First-principles data

crystal; symmetry; case; theory; remark; result; measured
2H delafossite copper(I) aluminate; -; at 10 GPa; DFT (PBEsol); -; "lattice constant a 2.789 Å; lattice constant c 11.19 Å; density 5.397 g/cm³; mean distance to the nearest neighbour 1.843 Å; shortest distance from O to its first shell of neighbours 1.832 Å; longest distance from O to its first shell of neighbours 1.878 Å"; "CuAlO2 (delafossite, 2H, P63/mmc) at ambient pressure: a = 2.863, c = 11.314 Å; CuAlO2 (delafossite, R-3m) at ambient pressure: density = 5.06 g/cm³"
body-centered cubic titanium; -; -; DFT-LDA; -; "density of states within about 0.2 eV of the Fermi level 2.040 states/eV per atom; mean Fermi velocity 3.271 10⁵ m/s"; -
BaCaTi2O6; Pmm2; +4.5% uniaxial strain along [010]; r2SCAN meta-GGA; -; "lattice constant a 3.879 Å; lattice constant b 8.154 Å; lattice constant c 3.957 Å; density 4.897 g/cm³; mean distance to the nearest neighbour 2.059 Å; shortest distance from O to its first shell of neighbours 1.838 Å"; -
rhombohedral SiSn; R3m, No. 160; -2.25% strain along [11-20], no Poisson relaxation; LAK; -; "density of states within about 0.2 eV of the Fermi level 0.067 states/eV per atom; energy relative to the unstrained cell 5.280 meV/atom; uniaxial stress, positive in tension -2.652 GPa"; -
GaAs; Fm-3m; on the lattice of InAs; MACE-MPA-0 (machine-learned potential); -; bulk modulus 22 GPa; unstrained GaAs (cubic, F-43m): bulk modulus = 75 GPa
L12 PtCu3; -; lattice parameters set to PtNi3 values; MACE-MPA-0 (machine-learned potential); -; "shear modulus (Hill average) 71.22 GPa; Young's modulus (Hill average) 192.6 GPa; elastic constant C11 263.5 GPa; elastic constant C12 193.5 GPa; elastic constant C44 114.2 GPa; Poisson's ratio (Hill average) 0.352"; -
monoclinic W7Cr; C2/m, No. 12; -; PET-OMat-S (machine-learned potential); -; "shear modulus (Hill average) 134.3 GPa; Young's modulus (Hill average) 347.7 GPa; Poisson's ratio (Hill average) 0.295; longitudinal speed of sound in a polycrystal 5.104 km/s; transverse speed of sound in a polycrystal 2.752 km/s; elastic Debye temperature 365.4 K"; -
KAgTa2O6; R32; -; DFT (PBE); doubtful; formation energy -2.41 eV per atom; -
orthorhombic BaLu2V2O7; Imm2, No. 44; -; PBE+U; -; net magnetic moment 0.33 μB per atom; -
monoclinic GeSiO4; Cm, No. 8; (100) biaxial strain, ε = -1%; HSE06@PBE; -; computed band gap 6.03 eV; -
face-centered cubic palladium; -; -; PET-OMat-S (machine-learned potential); -; volume 15.3 Å³ per atom; volume = 14.71 Å³/atom (diffraction)
monoclinic Sn3S2Se; C2/c, No. 15; -; r2SCAN meta-GGA; doubtful: it includes the strain energy of another functional's geometry; energy relative to the Immm order -0.746 meV/atom; -